Simulation summary

| Formula | Symmetry | System | Functional | Remark | Result | expt. |
|---|---|---|---|---|---|---|
| Mn$_2$B (manganese boride) | I4/mcm | biaxial ε$_∥$ = +3%, (001) plane | r²SCAN | - | calculated band gap 0.0 eV | unstrained Mn2B (phase not stated): band gap 0 eV (a metal, no gap) |
| Sc$_5$CuSe$_6$S$_2$ | R3m | +1% biaxial (0001) strain at constant perpendicular cell length | CHGNet 0.3.0+D3(BJ) (machine-learned potential) | - | strain energy 1.695 meV/atom; average in-plane stress (σ$_{xx}$ + σ$_{yy}$)/2 (tensile > 0) 1.227 GPa | - |
| layered LiCrO$_2$ | R$\bar{3}$m | ferromagnetically ordered | PBEsol+U | - | total magnetic moment per atom 0.8 Bohr magnetons per atom | - |
| C18H10Cl2O2S2 | P-1 | - | HSE06+D3 | - | calculated minimum vertical band gap 2.077 eV | optical gap 2.08 eV (295 K, optical spectroscopy) |
| AgSn$_2$Sb (silver tin antimonide) | R$\bar{3}$m | - | r²SCAN | - | average DOS within approximately ±0.4 eV of the Fermi level 0.418 states/eV per atom | - |
| Ti$_2$CrN$_3$ (titanium chromium nitride) | I4/mmm | biaxial ε$_∥$ = -0.75%, (001) plane | LAK | - | average DOS within approximately ±0.2 eV of the Fermi level 0.444 states/eV per atom; spin polarization P close to the Fermi level 1.00 %; largest single-site spin moment (m$_{max}$) 2.637 μB; strain energy 2.045 meV/atom; average in-plane stress (σ$_{xx}$ + σ$_{yy}$)/2 (tensile > 0) -4.883 GPa | - |
| C$_{20}$H$_{13}$Br$_2$Sb | P$\bar{1}$ | - | optB86b-vdW | doubtful | electron effective mass 4.50 m_e | - |
| Cr13CoIr2 | P4/mmm | - | MACE-MPA-0 (machine-learned potential) | - | ΔE$_f$ 0.1 eV/atom | - |
| CeAs$_5$ (cerium arsenide) | P2$_1$/m | - | PBEsol+SOC | - | average DOS within approximately ±0.4 eV of the Fermi level 1.452 states/eV per atom; largest single-site spin moment (m$_{max}$) 0.355 μB; maximum magnitude of the site-projected orbital moment 0.367 μB | - |
| ordered SbGaS$_{0.5}$Se$_{2.5}$ | P$\bar{3}$m1 | uniaxial strain ε = -0.5% along [11$\bar{2}$0] | vdW-DF-cx | - | calculated band gap 0.0 eV | - |
| intermetallic MnCr$_4$Al | F$\bar{4}$3m | - | r²SCAN | - | ΔE$_f$ 0.3 eV/atom | - |
| Ti2BiSb3 | Fmm2 | +0.5% biaxial strain in the (001) plane | HSE06 | - | average DOS within approximately ±0.2 eV of the Fermi level 0.190 states/eV per atom | - |